GGA-PBEsol predicts that LaCuOSe [No. 129] has a mean atomic volume of 17.4 Å³/atom. Experiment gives it a volume of 18.19 Å³/atom (diffraction).

EAM (force field) predicts that Ni$_{5}$CuAl$_{6}$ [No. 65] has a mean atomic volume of 13.4 Å³/atom.

GFN1-xTB (tight binding) predicts that SnGe$_{6}$C [No. 6] has a mean atomic volume of 22.1 Å³/atom.

r²SCAN+rVV10 predicts that 1T-SnSe$_{2}$ has a mean atomic volume of 26.4 Å³/atom. Experiment gives it a volume of 25.73 Å³/atom (diffraction).

rigid-ion Morse (force field) gives LiFeO$_{2}$ [No. 186] ((0001) biaxial strain, ε = +0.75%) (remark: not the ground state) a mean atomic volume of 8.7 Å³/atom.

SevenNet-l3i5 (machine-learned potential) predicts that AuAlSe$_{2}$ [No. 156] has a mean atomic volume of 26.0 Å³/atom.

MS2 predicts that CsKSnCl$_{6}$ [No. 216] (ε_[001] = -2.4%, uniaxial) has a mean atomic volume of 30.1 Å³/atom.

rigid-ion Morse (force field) gives GeSnO$_{4}$ [No. 14] ((001) biaxial strain, ε = +1.6%) a mean atomic volume of 10.8 Å³/atom.

GGA-PBE gives rock-salt ZrC [No. 225] a mean atomic volume of 13.0 Å³/atom. Experimentally, ZrC (Fm-3m) has a volume of 12.98 Å³/atom (298 K, diffraction).

SevenNet-l3i5 (machine-learned potential) predicts that Fe$_{4}$Se$_{3}$Te [No. 25] ((001) biaxial strain, ε = -1%) has a mean atomic volume of 16.0 Å³/atom.

PBE+U predicts that Fe$_{3}$Nb$_{4}$O$_{12}$F$_{2}$ [No. 166] has a mean atomic volume of 13.4 Å³/atom.

GGA-PBE gives Ge$_{2}$InGa$_{3}$S$_{8}$ [No. 21] a mean atomic volume of 19.9 Å³/atom.

PBE+D3(BJ) predicts that ZnGeN$_{2}$ [No. 160] has a mean atomic volume of 11.8 Å³/atom. In experiments on ZnGeN2 (Pna21), the volume is 11.40 Å³/atom (diffraction).

GGA-PBEsol predicts that Ni$_{2}$SSe [No. 187] (external pressure of 3 GPa) has a mean atomic volume of 13.5 Å³/atom.

GGA-PBEsol predicts that NiAs-type MoN [P63/mmc] (+1% biaxial strain in the (0001) plane) has a mean atomic volume of 9.9 Å³/atom. When unstrained MoN (P63mc) is measured, the volume is 10.01 Å³/atom (diffraction).

GGA-PBEsol gives Hg$_{4}$As [No. 166] a mean atomic volume of 22.3 Å³/atom.

PET-OMAD-S (machine-learned potential) gives MgZnO$_{2}$ [No. 65] ((001) biaxial strain, ε = +0.8%) a mean atomic volume of 12.5 Å³/atom.

rSCAN gives InSc$_{2}$AlN$_{4}$ [No. 119] a mean atomic volume of 11.0 Å³/atom.

GGA-PBE gives cubic ScN ((001) biaxial strain, ε = +1.5%) a mean atomic volume of 11.7 Å³/atom. When unstrained ScN (Fm-3m) is measured, the volume is 11.39 Å³/atom (diffraction).

DFT-LDA predicts that PtNi [No. 166] has a mean atomic volume of 12.7 Å³/atom.

GGA-PBEsol predicts that vacancy-ordered double perovskite Cs2PtCl6 [#225] has a mean atomic volume of 29.3 Å³/atom. When Cs2PtCl6 (Fm-3m) is measured, the volume is 29.41 Å³/atom (diffraction).

GGA-PBEsol gives CdHgBe$_{2}$S$_{4}$ [No. 156] a mean atomic volume of 19.2 Å³/atom.

WC gives NiFe [No. 221] a mean atomic volume of 11.2 Å³/atom. As measured, NiFe (P4/mmm) has a volume of 11.49 Å³/atom (diffraction).

GGA-PBE predicts that RbFeF3 [Pm-3m] (remark: not the ground state) has a mean atomic volume of 15.0 Å³/atom.